Formula; Space group; Case; Functional; Remark; Result; expt.
reaction Ti(C6H6)2(g) + Si2Cl6(g) + 3 H2(g) → TiSi2(s) + 2 C6H6(g) + 6 HCl(g); -; -; ωB97M(2) with measured sublimation enthalpies and rev-vdW-DF2's formation energy of the solid; the same calculation in ωB97M-V missed its lab check; ΔH_298K for the reaction 2.48 eV; -
substitutional Cu on the Al site at the Σ3 (111)[1-10] symmetric tilt grain boundary of CsCl-type RuAl; -; Γ = 1/0.62 atoms/nm²; RPBE; not checked against measurements; ΔE_seg for the lowest-energy segregation site, bulk RuAl substitutional reference (negative = attractive) -0.60 eV; -
am-Ga2O3; -; "O atom (neighbours Ga at 1.83 Å (which has 4 O), Ga at 1.85 Å (4 O), Ga at 1.99 Å (4 O); 2.99 Å from the defect) at an O vacancy holding one H (charge 0; as H on metal; the missing O was bonded to 3 Ga; nearest metals Ga at 1.9 Å, Ga at 2.0 Å, Ga at 2.4 Å, Ga at 3.4 Å and Ga at 3.6 Å)"; HSE06 on r2SCAN geometries; "a learned potential made the glass; it may ionize in a larger cell; this form is never the stable one in HSE06"; "s-like net spin within the atom's PAW radius 0.021 electrons; p-projected spin density integrated over the atomic PAW sphere 0.027 electrons"; -
Mo–Te pair (neutral atoms, isolated); -; state: lowest found, energy reference: free atoms; scalar-relativistic PBE0; not checked against measurements; interatomic potential at 2.4 Å -2.373 eV; -
gaseous RhOBr⁻; -; quartet, anion of: bromooxorhodium; ωB97X-D3(BJ); -; "Hirshfeld charge on Rh 0.06 e; Hirshfeld charge on O -0.52 e; Hirshfeld charge on Br -0.54 e; net Hirshfeld spin population at the Rh site 2.09; net Hirshfeld spin population at the O site 0.81; net Hirshfeld spin population at the Br site 0.10"; -
HZO (HfZrO4); No. 7; Al dopant on a Hf site (Al_Hf), polar orthorhombic phase, Hf and Zr in alternate (001) planes, charge +1, spin 1, about C1 symmetry, nucleus: O with 1 Al at 1.88 Å and 2 Zr at 2.06 to 2.22 Å, 2.61 Å from the atom with the most spin; r2SCAN on HSE06 geometries; a lower, rearranged state exists; Voronoi spin population of the atom 0.078 electrons; -
N_O in amorphous In-Ga-Zn-O (In:Ga:Zn = 5:1:6); -; O site originally coordinated by Ga (1.82 Å) and two In (2.15 and 2.16 Å); HSE06; "a learned potential made the glass; not checked against measurements, and a related check on crystals missed; a single hole may be bound too weakly; one site in one model; may include the glass's own relaxation"; "(+1/0) donor level below the conduction band 0.10 eV; (0/−1) acceptor level below the conduction band 0.22 eV; (+1/0) donor level above the valence band 2.11 eV; (0/−1) acceptor level above the valence band 1.98 eV"; -
amorphous InGaO_x (In/Ga = 3/1); -; "In atom (neighbours O at 2.17, 2.17, 2.23, 2.24, 2.27 and 2.62 Å; H at 2.00 Å; nearest metal In at 3.29 Å; 2.0 Å from the defect) at an O vacancy holding one H (charge +1; as H on metal; the missing O was bonded to 3 In; nearest metals In at 2.0 Å, In at 2.1 Å, In at 2.2 Å, In at 3.7 Å and In at 3.7 Å)"; HSE06 on r2SCAN geometries; "such values missed their lab check, which had only other elements; a learned potential made the glass"; "nuclear quadrupole interaction constant C_Q(¹¹⁵In) 127 MHz; EFG asymmetry parameter η 0.78"; -
molybdenum thermal ALD on Mo(111), precursor MoOCl4, second reactant O2, third reactant H2; -; doses: 10 Pa for 2 s then 100 Pa for 10 s then 100 Pa for 10 s, with 5 s purges; a mean-field microkinetic model on optB88-vdW//rev-vdW-DF2 (worse than guessing on published processes); "this model missed its lab check; saturation is unsure, as dense layers rebuild the surface; etching; that may be false, as this functional puts deposition too far uphill"; net GPC (Mo, 400 °C) -12 atoms/nm²; -
amorphous Al2O3; -; reaction Al-O + HCl → Al-Cl + H-O of one molecule with one Al-O bond, mean over 3 typical bonds; PBE0-D3(BJ) on r2SCAN+rVV10 geometries; "the same calculation in r2SCAN+rVV10 missed its lab check on reaction energies; a learned potential made the glass; the search is unsure in glasses with a metal; many such bonds gave no path; at some sites the attacked bond doesn't fully break"; ΔrE relative to the infinitely separated molecule and glass, negative if exoergic 2.37 eV; -
gas-phase dissociative ionization e⁻ + SiMe2(SH) → SiMe(SH)⁺ + CH3 + 2 e⁻; -; -; B2GP-PLYP-D3(BJ)//ωB97X-D3(BJ); not checked against measurements; thermochemical onset at 0 K 10.33 eV; -
AlH(CH3) adsorbed on Al/Ni-terminated NiAl(110); -; -; rev-vdW-DF2; this method missed its lab check; E_f relative to Al(s) and CH4(g) -0.49 eV; -
the gas-phase ligand exchange Ru(EtCp)2 + Al(CH3)3 → Ru(EtCp)(CH3) + Al(EtCp)(CH3)2; -; -; r2SCAN-D4//ωB97X-D3(BJ); not checked against measurements; ΔHTS (298 K, singlet, step 2 of 2, vs. separated reactants) 184.9 kJ/mol; -
cleavage by aqueous HF2⁻ of the P–O bond in the PSG cluster model PO(OH)2-OSi(OH)3; -; associative attack at 1 molar etchant, with 3 more water molecules included explicitly; LC-ωPBE-D3(BJ)/SMD//B3LYP-D4; this method missed its lab check; "G_rel of the reactant complex (RC) at 25 °C, with the infinitely separated reactants set to zero -25.4 kJ/mol; Gibbs free energy of the first transition state (P-F bond formation and H transfer) relative to the separated reactants at 25 °C 81.9 kJ/mol; free energy of the adduct intermediate relative to the isolated reactants at 25 °C 62.0 kJ/mol; G(TS2) − ΣG(isolated reactants) for P–O bond breaking with 3 H transfers at 25 °C 84.5 kJ/mol; product-complex free energy at 25 °C, referenced to the free reactants -14.3 kJ/mol"; -
SiH3(NMe2) adsorbed on bare AlN(10-10); -; molecularly adsorbed at 1.08 per nm²; r2SCAN+rVV10; at best metastable, as a reacted form is lower in r2SCAN+rVV10; "energy cost of deforming the surface to its adsorbed geometry 1.31 eV; adsorbate deformation energy 3.23 eV; interaction energy between the distorted adsorbate and distorted surface -6.69 eV; nonlocal dispersion component of E_ads -0.45 eV"; -
gallium phosphide (GaP); No. 186; IDB*-type inversion domain boundary on the (10-10) plane; LDA on r2SCAN geometries; not checked against measurements; fault energy per unit area 260 mJ/m²; -
gas-phase dissociative electron attachment e⁻ + InHMeCl → InHCl + CH3⁻; -; -; PBE0-D3(BJ)//ωB97X-D3(BJ); not checked against measurements; thermochemical onset at 0 K 2.67 eV; -
TiP-type zirconium monoarsenide; -; r2SCAN-relaxed structure; r2SCAN + SOC; -; average Fermi velocity 4.74 ×10⁵ m/s; -
diamond cubic silicon; No. 227; Zn–Al defect pair (Zn_Si–Al_Si), charge 0, spin 1/2, about Cs symmetry, nucleus: Si with 3 Si at 2.32 to 2.37 Å and 1 Zn at 2.39 Å, with the most spin, mean of 2 alike; r2SCAN on HSE06 geometries; the cell is far too small for this state; Voronoi spin population of the atom 0.095 electrons; -
ZrCu2Zn; No. 225; -; r2SCAN; -; unit cell dimension a 6.161 Å; a = 6.18 Å (diffraction)
rock-salt AlN co-doped with 8.33 at.% Ca and 8.33 at.% Hf (cation basis); -; cell and ions relaxed to zero stress, single Al40Ca4Hf4N48 SQS cell; PBEsol; not checked against measurements; a-axis length 4.179 Å; -
an O vacancy holding one H in amorphous In-Ga-Zn oxide (In:Ga:Zn = 2:1:1); -; 22 sampled sites that can trap electrons, Fermi level at the conduction band minimum; HSE06 (relaxed in HSE06); "a learned potential made the glass; not checked against measurements"; percentage of sites whose stable charge state is +1 100 %; -
alpha-cristobalite SiO2 (101) surface, single silanol coverage 4.9 /nm²; -; reaction O-H* + VO(OiPr)3 → O-VO(OiPr)2* + iPrOH (first ligand exchange), 1.63 nm² slab cell; transition-state theory on rev-vdW-DF2//r2SCAN+rVV10; r2SCAN+rVV10 missed its lab check on barriers; "log10 of the rate constant in s⁻¹ from the adsorbed state at 100 °C 3.3; log10 of the rate constant in s⁻¹ from the adsorbed state at 200 °C 5.2; log10 of the rate constant in s⁻¹ from the adsorbed state at 300 °C 6.4; log10 of the rate constant in s⁻¹ from the adsorbed state at 400 °C 7.2"; -
AlH2(CH3) adsorbed on Al-terminated γ-TiAl(110); -; -; rev-vdW-DF2; -; "shortest Al_ads–Al_surf distance 2.56 Å; nearest surface Ti distance from adsorbate Al 2.77 Å; nearest surface Al distance from adsorbate H 1.71 Å; nearest surface Ti distance from adsorbate H 1.88 Å; aluminum–carbon bond length in the adsorbate 1.97 Å; carbon–hydrogen bond length in the adsorbate 1.10 Å"; -
Si–N bond-breaking reaction between HF and Si(NHSiH3)3-NH2 (silicon nitride in the cluster approximation) under aqueous conditions; -; associative attack at 1 molar etchant, with 3 more water molecules included explicitly; LC-ωPBE-D3(BJ)/SMD//B3LYP-D4; this method missed its lab check; "G_rel of the reactant complex (RC) at 25 °C, with the infinitely separated reactants set to zero -1.4 kJ/mol; free energy of the Si–F bond-forming transition state TS1 relative to the isolated reactants at 25 °C 19.7 kJ/mol; free energy of the adduct intermediate relative to the isolated reactants at 25 °C -39.4 kJ/mol; ΔG_TS2 relative to the free reactants (Si-N breaking, T = 25 °C) -13.5 kJ/mol; product-complex free energy at 25 °C, referenced to the free reactants -44.8 kJ/mol"; -
excess K atom in non-crystalline Al2SiO5; -; Fermi level at the middle of the band gap; DD-PBE0 on r2SCAN geometries; "not checked against measurements; a learned potential made the glass"; preferred charge state 1 e; -
tetragonal (P42/nmc) Hf0.5Zr0.5O2 co-doped with Al on 6.25% and Y on 6.25% of the cation sites, with compensating vacancies on 3.12% of the O sites; -; cell and ions relaxed to zero stress, single Hf14Zr14Al2Y2O62 SQS cell; HSE06 on r2SCAN+rVV10 geometries; "the same calculation in r2SCAN+rVV10 missed its lab check; the tetragonal cell is distorted, and is tetragonal only on average"; total energy difference with respect to the polar Pca2_1 polymorph -56.9 meV per formula unit; -
ClF3 on the bare tungsten (110) surface; -; coverage 0.88 per nm², reacted: split into Cl (on W) and 3 × F (on W), 3 Cl-F bonds opened; r2SCAN+rVV10; this method missed its lab check; reaction energy for chemisorption from the gas, with reaction at the surface (negative = exothermic) -13.32 eV; -
zircon-type ZrSiO4; -; Si monovacancy (V_Si), charge -3, spin 1/2, about Cs symmetry, nucleus: O with 2 Zr at 1.91 to 1.98 Å, 2.62 Å from the atom with the most spin; PBEsol on HSE06 geometries; this charge is never the stable one; "isotropic hyperfine parameter a for ¹⁷O -6.27 MHz; oxygen-17 anisotropic hyperfine constant b, defined by A∥ = a + 2b -5.00 MHz; ¹⁷O quadrupole coupling constant 1.85 MHz; Voronoi spin population of the atom 0.029 electrons"; -
SrTiO3 (perovskite, 4 f.u. cell, 1 La in place of Sr, 1 Al in place of Ti); -; lowest-energy ordering found, film strained 0% biaxially in the (110) plane, symmetry P1, pseudocubic axes chosen so that a ≤ b; PBEsol on r2SCAN+rVV10 geometries; "not checked against measurements; for one orientation of the dopants; its symmetry isn't settled"; "average Born effective charge of Ti along the a axis 6.33 e; average Born effective charge of Ti along the b axis 6.59 e; ⟨Z*cc⟩ of Ti 6.51 e; average Born effective charge of Al along the a axis 3.91 e; average Born effective charge of Al along the b axis 3.85 e; ⟨Z*cc⟩ of Al 3.98 e"; -
first intermediate in the aqueous cleavage of the Si-N bond of SiH(NH2)2-NHSiH3 (a cluster model of hydrogen-rich nitride or polysilazane) by water; -; "3 further explicit waters, in pure water, associative path; at this point: adduct"; ωB97M-V/SMD//B3LYP-D4; -; "Si–N(leaving group) Wiberg bond index 0.75; intrinsic atomic orbital partial charge on the central silicon atom 1.51 e; IAO partial charge of the leaving nitrogen atom -1.18 e; bond order (Wiberg) of the new Si–O linkage 0.56"; -
amorphous InZnO_x (In/Zn = 1/5); -; "O atom (bonded to 2 In and 1 Zn; to 2 In and 2 Zn without the defect; 1.91 Å from the defect) at an O vacancy holding two H (charge +2; as one H on metal and a hydroxyl; the missing O was bonded to 3 In; nearest metals In at 2.1 Å, In at 2.2 Å, In at 2.9 Å, Zn at 3.5 Å and In at 3.6 Å)"; r2SCAN; "such values missed their lab check; a learned potential made the glass"; "C_Q(¹⁷O) -5.43 MHz; EFG asymmetry parameter η 0.82"; -